{"compound": "AuLaS₂", "space_group": "No. 11", "method": "r²SCAN+rVV10", "gap slope with pressure [meV/GPa]": -105, "calculated gap slope with log volume [eV]": 3.14, "calculated least direct gap slope with log volume [eV]": 1.36, "hydrostatic bulk modulus [GPa]": 30.0}
{"compound": "HoHO", "space_group": "F-43m", "method": "r2SCAN", "remark": "4f levels left out", "gap slope with pressure [meV/GPa]": 9.7, "calculated gap slope with log volume [eV]": -1.38, "calculated least direct gap slope with log volume [eV]": -1.41, "hydrostatic bulk modulus [GPa]": 142}
{"compound": "TiV2O6", "space_group": "Cm", "method": "r²SCAN+U", "gap slope with pressure [meV/GPa]": -9.1, "calculated gap slope with log volume [eV]": 1.26, "calculated least direct gap slope with log volume [eV]": 1.81, "log moment slope with log volume": 0.40, "hydrostatic bulk modulus [GPa]": 139}
{"compound": "palmierite-type Ba₃Nb₂O₈", "method": "r2SCAN", "gap slope with pressure [meV/GPa]": 36.2, "calculated gap slope with log volume [eV]": -2.53, "calculated least direct gap slope with log volume [eV]": -3.62, "hydrostatic bulk modulus [GPa]": 69.9}
{"compound": "Ba₂O₆RhTa", "space_group": "No. 225", "method": "r2SCAN", "gap slope with pressure [meV/GPa]": 23.1, "calculated gap slope with log volume [eV]": -4.13, "calculated least direct gap slope with log volume [eV]": -4.15, "hydrostatic bulk modulus [GPa]": 178}
{"compound": "AsSbSnZn", "space_group": "No. 9", "method": "r²SCAN+rVV10", "gap slope with pressure [meV/GPa]": 83.6, "calculated gap slope with log volume [eV]": -4.75, "calculated least direct gap slope with log volume [eV]": -4.75, "hydrostatic bulk modulus [GPa]": 56.8}
{"compound": "C₁₀H₂₆IKN₂O₆", "space_group": "No. 2", "method": "r²SCAN+rVV10", "gap slope with pressure [meV/GPa]": -24.4, "calculated gap slope with log volume [eV]": 0.34, "hydrostatic bulk modulus [GPa]": 14.0}
{"compound": "Ba₃HfMn₂O₉", "space_group": "No. 194", "method": "r²SCAN+U", "gap slope with pressure [meV/GPa]": 34.9, "calculated gap slope with log volume [eV]": -5.11, "calculated least direct gap slope with log volume [eV]": -4.47, "log moment slope with log volume": 0.43, "hydrostatic bulk modulus [GPa]": 146}
{"compound": "calcium zirconium oxide", "space_group": "No. 140", "measured": "CaZrO3 (Pnma): bulk modulus = 154 GPa", "method": "r2SCAN", "gap slope with pressure [meV/GPa]": 5.7, "calculated gap slope with log volume [eV]": -0.90, "calculated least direct gap slope with log volume [eV]": -1.06, "hydrostatic bulk modulus [GPa]": 159}
{"compound": "Te2O3F2", "space_group": "P-1", "method": "r²SCAN+rVV10", "gap slope with pressure [meV/GPa]": -29.9, "calculated gap slope with log volume [eV]": 0.99, "calculated least direct gap slope with log volume [eV]": 0.59, "hydrostatic bulk modulus [GPa]": 33.1}
{"compound": "spinel S₄Y₂Zn", "method": "r2SCAN", "gap slope with pressure [meV/GPa]": -25.8, "calculated gap slope with log volume [eV]": 1.85, "calculated least direct gap slope with log volume [eV]": 1.85, "hydrostatic bulk modulus [GPa]": 71.9}
{"compound": "SnO", "space_group": "P212121", "measured": "SnO (P4/nmm): bulk modulus = 35 GPa (powder, energy-dispersive X-ray diffraction under pressure)", "method": "r2SCAN", "gap slope with pressure [meV/GPa]": -267, "calculated gap slope with log volume [eV]": 6.53, "calculated least direct gap slope with log volume [eV]": 6.53, "hydrostatic bulk modulus [GPa]": 24.5}
{"compound": "Na2Cd(SO4)2·2H2O", "space_group": "P21/c", "method": "r2SCAN", "gap slope with pressure [meV/GPa]": 100, "calculated gap slope with log volume [eV]": -4.16, "calculated least direct gap slope with log volume [eV]": -4.75, "hydrostatic bulk modulus [GPa]": 41.5}
{"compound": "Sr2BN2I", "space_group": "P21/m", "method": "r2SCAN", "gap slope with pressure [meV/GPa]": 84.8, "calculated gap slope with log volume [eV]": -3.04, "calculated least direct gap slope with log volume [eV]": -3.55, "hydrostatic bulk modulus [GPa]": 35.8}
{"compound": "F₄La₂Te", "space_group": "No. 166", "method": "r2SCAN", "gap slope with pressure [meV/GPa]": 43.7, "calculated gap slope with log volume [eV]": -3.95, "calculated least direct gap slope with log volume [eV]": -3.95, "hydrostatic bulk modulus [GPa]": 90.4}
{"compound": "C8H4O4Zn", "space_group": "P21/c", "method": "r²SCAN+rVV10", "gap slope with pressure [meV/GPa]": -75.4, "calculated gap slope with log volume [eV]": 1.25, "calculated least direct gap slope with log volume [eV]": 1.03, "hydrostatic bulk modulus [GPa]": 16.5}
{"compound": "Sr3MnSi2O8", "space_group": "P-3m1", "method": "r²SCAN+U", "gap slope with pressure [meV/GPa]": -3.8, "calculated gap slope with log volume [eV]": 0.40, "calculated least direct gap slope with log volume [eV]": 0.40, "log moment slope with log volume": 0.02, "hydrostatic bulk modulus [GPa]": 106}
{"compound": "Ba₂O₅Y₂", "space_group": "No. 123", "method": "r2SCAN", "gap slope with pressure [meV/GPa]": 23.0, "calculated gap slope with log volume [eV]": -2.17, "calculated least direct gap slope with log volume [eV]": -2.17, "hydrostatic bulk modulus [GPa]": 94.4}
{"compound": "C₁₄H₂₄Cu₂O₁₈", "space_group": "No. 2", "method": "r²SCAN+rVV10", "gap slope with pressure [meV/GPa]": 68.0, "calculated gap slope with log volume [eV]": -1.46, "calculated least direct gap slope with log volume [eV]": -1.35, "hydrostatic bulk modulus [GPa]": 21.5}
{"compound": "Mg₃SSe₂", "space_group": "No. 71", "method": "r2SCAN", "gap slope with pressure [meV/GPa]": 27.5, "calculated gap slope with log volume [eV]": -1.92, "calculated least direct gap slope with log volume [eV]": -2.16, "hydrostatic bulk modulus [GPa]": 70.0}
{"compound": "Pb2SnO4", "space_group": "P42/mbc", "measured": "Pb2SnO4 (orthorhombic ambient phase, Pbam): bulk modulus = 36 GPa (high-pressure powder X-ray diffraction)", "method": "r2SCAN", "gap slope with pressure [meV/GPa]": 21.9, "calculated gap slope with log volume [eV]": -1.25, "calculated least direct gap slope with log volume [eV]": -1.54, "hydrostatic bulk modulus [GPa]": 57.2}
{"compound": "Fe₂MgO₅", "space_group": "No. 63", "method": "r²SCAN+U", "gap slope with pressure [meV/GPa]": 1.5, "calculated gap slope with log volume [eV]": -0.21, "calculated least direct gap slope with log volume [eV]": -0.48, "log moment slope with log volume": 0.37, "hydrostatic bulk modulus [GPa]": 136}
{"compound": "BCl₄Tl", "space_group": "No. 114", "method": "r²SCAN+rVV10", "gap slope with pressure [meV/GPa]": -31.7, "calculated gap slope with log volume [eV]": 0.51, "calculated least direct gap slope with log volume [eV]": 0.44, "hydrostatic bulk modulus [GPa]": 16.0}
{"compound": "Ag₂Se₃Si", "space_group": "No. 9", "method": "r²SCAN+rVV10", "gap slope with pressure [meV/GPa]": 9.5, "calculated gap slope with log volume [eV]": -0.35, "calculated least direct gap slope with log volume [eV]": -0.83, "hydrostatic bulk modulus [GPa]": 36.5}